## AuF₆Rb in R-3, No. 148
GGA-PBEsol results
atomic volume: 16.5 A^3/atom

## CsZn₂ in Imma, No. 74, in the unit cell of CsHg₂
r²SCAN results
mean NN distance: 2.963 Å
mean Zn-site bond distance (CN = 4): 3.076 Å

## CSbTi₂ in P6₃/mmc, No. 194
DFT-LDA results
remark: without LO-TO splitting
highest optical phonon frequency at Γ: 618 1/cm

## BaPdZn₂ in R-3m, No. 166
r²SCAN results
lowest ω_opt(Γ) (< 0 if imaginary): 52.22 1/cm

## C₂Mo₂NNb in Amm2, No. 38
r²SCAN results
formation energy: -0.52 eV atom⁻¹

## C₆HfMoSi₄ in Pmm2, No. 25
r²SCAN results
remark: without LO-TO splitting
highest optical phonon frequency at Γ: 869 1/cm

## GaLuNb₂O₈ in Cm, No. 8
r²SCAN results
direction-averaged optical dielectric constant: 4.203
static refractive index n(0) averaged over directions: 2.050

## Ag₂CoInPd in P3m1, No. 156
r²SCAN results
atomic volume: 18.2 A^3/atom

## Al₄As₃N in Pmm2, No. 25
r2SCAN+D3(BJ) results
average DOS within approximately ±0.2 eV of the Fermi level: 0.021 states/eV per atom

## α-Ti, -1.2% (10-10) biaxial strain
HISS results
atomic volume: 16.9 A^3/atom
expt.: unstrained Ti (P63/mmc): volume = 17.66 Å³/atom (diffraction)

## HfO₄Sn in C2/m, No. 12
r²SCAN results
mean Sn-site bond distance (CN = 6): 2.072 Å

## Cu₃HfS₄ in P-43m, No. 215
r²SCAN results
formation energy: -0.72 eV atom⁻¹

## MoSi₄TiV₂ in Pm, No. 6
DFT-LDA results
remark: doubtful: it includes the strain energy of another functional's geometry
formation energy: -0.50 eV atom⁻¹

## NSnZr₂ in P6₃/mmc, No. 194
GGA-PBEsol results
single-crystal elastic constant C33: 262.6 GPa
single-crystal elastic constant C44: 95.13 GPa
Poisson's ratio (Hill): 0.282
isotropic aggregate VP: 5.730 km s⁻¹
shear sound speed (polycrystalline): 3.155 km s⁻¹
Debye temperature from elastic constants: 408.2 K

## BeH2 in I-42d
SevenNet-l3i5 (machine-learned potential) results
formation energy: -0.04 eV atom⁻¹
expt.: BeH2 (amorphous): formation enthalpy = -19 kJ/mol

## In₃S₄Ta in I-43m, No. 217
GGA-PBEsol results
atomic volume: 26.1 A^3/atom

## ordered Al₀.₅In₀.₅SiS₃ in Cm, No. 8
r2SCAN+D3(BJ) results
lattice parameter a: 12.12 Å
lattice parameter b: 3.465 Å
lattice parameter c: 9.938 Å
density ρ: 3.106 g/cm³
mean NN distance: 2.214 Å
angle β between the conventional lattice vectors a and c: 91.50 °

## Cu₃Mg₂S₄Te in R3m, No. 160, -1.5% uniaxial deformation along [0001]
GGA-PBEsol results
atomic volume: 20.3 A^3/atom

## C₄SiTaV₂ in P3m1, No. 156, -1% (10-10) biaxial strain
HSE results
theoretical band-gap energy: 0.00 eV

## CuSbSn in F-43m, No. 216
AM05 results
atomic volume: 22.5 A^3/atom

## CaCdF₆Rb₂ in Fm-3m, No. 225
AM05 results
direction-averaged optical dielectric constant: 2.258
static refractive index n(0) averaged over directions: 1.503
refractive index difference ne − no: 0.000

## F₆GeMg in Fm-3m, No. 225
GGA-PBEsol results
remark: without LO-TO splitting
highest optical phonon frequency at Γ: 676 1/cm

## CuAl2Si in P63/mmc
WC results
atomic volume: 15.3 A^3/atom

## Hf₃O₈Sn in P-43m, No. 215
DFT-LDA results
direction-averaged optical dielectric constant: 5.143
static refractive index n(0) averaged over directions: 2.268
refractive index difference ne − no: 0.000

## Mg3ZnSe2Te2 in Amm2
GGA-PBEsol results
bulk modulus B: 44 GPa

## CGe₆Si in R3m, No. 160, +1% uniaxial deformation along [0001]
MACE-MPA-0 (machine-learned potential) results
lowest ω_opt(Γ) (< 0 if imaginary): 48.52 1/cm

## Ga₂Mn₄TaV in I4/mmm, No. 139
PET-OMat-S (machine-learned potential) results
remark: doubtful: the cell and its end members may not have kept one structure
E_mix (ref. TaMn₂Ga and VMn₂Ga, both P4/mmm): 14.87 meV per atom

## Ca4N2ClI in R-3m, -1.2% biaxial strain in the (11-20) plane
GGA-PBEsol results
lowest ω_opt(Γ) (< 0 if imaginary): 67.21 1/cm

## HfPt2S6 in C2/m
rVV10 results
remark: without LO-TO splitting
highest optical phonon frequency at Γ: 328 1/cm

## AgIrLa₂ in R3m, No. 160
r²SCAN results
density ρ: 8.249 g/cm³
mean NN distance: 2.982 Å
lattice parameter a: 4.236 Å
lattice parameter c: 22.46 Å
mean Ir-site bond distance (CN = 6): 2.890 Å

## N₂OSi₂ in Cmc2₁, No. 36, +1.6% (100) biaxial strain, out-of-plane dimension fixed
evGW0@PBEsol results
theoretical band-gap energy: 6.99 eV

## Ge₂N₄Sn in R3m, No. 160
GGA-PBEsol results
theoretical direct band gap: 0.994 eV